When Pb<sub>3</sub>(BO<sub>3</sub>)<sub>2</sub> (R-3) is calculated with r²SCAN+rVV10, the shear modulus is 17 GPa and the elastic modulus is 43 GPa.

When an Ag<sub>Mg</sub> center in zinc-blende MgS is calculated with the study of a defect in HSE06 (with r²SCAN's lattice and size correction), the E<sub>C</sub> − E<sub>D</sub> (HSE06) is 3.99 eV, the acceptor transition level of the defect above the valence band maximum (HSE06) is 1.38 eV and the HSE06 ionization energy of the deepest defect level, measured from the nearer band edge is 1.38 eV.

When an isolated Ge solute atom in W<sub>7</sub>Mo<sub>24</sub>Ge (Fm-3m) is calculated with r2SCAN, the solution energy E<sub>sol</sub> of the solute is 0.07 eV, the dopant solution energy at the solubility limit is 0.69 eV, the solute misfit volume ΔV is -1.9 Å³ and the solute-vacancy binding energy is 0.43 eV.

We ran r²SCAN+U on spinel CoMn<sub>2</sub>O<sub>4</sub> and found that its theoretical density is 5.07 g cm⁻³ and its energy above the lowest-energy combination of other phases is -28 meV per atom.

We ran r2SCAN on PmSe (Fm-3m) and found that its particle elongation (Gibbs–Wulff construction) is 1, its flatness of the equilibrium crystal shape is 1, its ⟨γ⟩_Wulff is 0.50 J m-2 and its energy of formation for a particle 5 nanometres in size is -1.984 eV per atom.

When Pd<sub>3</sub>Al (Pm-3m) is calculated with r2SCAN, the B<sub>0</sub> is 182 GPa.

We ran a fit to the RPA's screening (on r²SCAN's bands) on ordered Mg<sub>0.75</sub>Cd<sub>0.25</sub>Se (Pmn2<sub>1</sub>) and found that its inverse screening length is 1.15 Å⁻¹.

We ran r²SCAN+rVV10 on tetragonal Pt<sub>2</sub>Si and found that its volume per atom is 15.3 Å^3/atom. Measurements on Pt2Si (I4/mmm) find a volume of 15.49 Å³/atom (diffraction).

When the (10-11) surface of Pd3S8 (R-3) is calculated with RPBE, the O adsorption energy (RPBE) is 1.38 eV.

We ran r²SCAN+rVV10, harmonic on La6Sn3O2 (I4/mmm) and found that its min. optical phonon freq. at Γ (DFT-r2SCAN, neg. if imag.) is 42 cm^-1, its largest vibrational wavenumber at the Brillouin-zone centre (r2SCAN, LO shift omitted) is 293 cm^-1, its lowest cell-doubling phonon frequency (r2SCAN, negative if imaginary) is 23 cm^-1, its largest imaginary phonon frequency (r2SCAN, given as negative, 0 if none) is 0 cm^-1, its upper limit of the r2SCAN phonon spectrum is 328 cm^-1 and its average phonon frequency (r2SCAN) is 133 cm^-1.

When Co<sub>4</sub>Al<sub>3</sub>Sn (R-3m) is calculated with r2SCAN, the theoretical density is 7.30 g cm⁻³, the energy above the lowest-energy combination of other phases is 89 meV per atom, the cohesion energy is 4.43 eV per atom and the density of states at the Fermi level is 0.24 per eV per atom.

When Ti2Ga2Al (P4/m) is calculated with r2SCAN, the shear modulus is 83 GPa and the elastic modulus is 202 GPa.

We ran r2SCAN on the (100) FeAlSi surface (I4mm) (remark: on (100), N next to Al and Si, H to Fe) and found that its r²SCAN co-adsorption energy of adjacent NH<sub>3</sub> fragments is -1.28 eV.

When La<sub>7</sub>InAl<sub>7</sub>AsO<sub>24</sub> (P1) is calculated with r²SCANh, the volume per atom is 11.3 Å^3/atom.

When Ca2HgSe3 (C2/c) is calculated with r²SCAN+rVV10, the volume per atom is 25.1 Å^3/atom.

When Ru<sub>2</sub>Rh (Cmcm) is calculated with r2SCAN, the shear modulus is 166 GPa and the elastic modulus is 424 GPa.